Simulation summary

LDA predicts that cristobalite-type AlO4P in I-4, No. 82 (ε = +2.25% along [100], all other strain components zero) has a theoretical smallest direct gap of 5.493 eV. PET-OMAD-S (machine-learned potential) gives hexagonal BaTe in P63/mmc, No. 194 a mean atomic volume of 41.7 Å^3/atom. Measurements on BaTe (Fm-3m) find a volume of 42.62 Å³/atom (diffraction). r2SCAN gives stannite Cu2SiTe4Zn in I-42m, No. 121 ((100) biaxial strain, ε = +1.2%) a mean atomic volume of 26.9 Å^3/atom. SCAN predicts that trigonal Ge2S3Sr in P-3m1, No. 164 has a hole effective mass (harmonic mean over directions) of 0.260 m₀.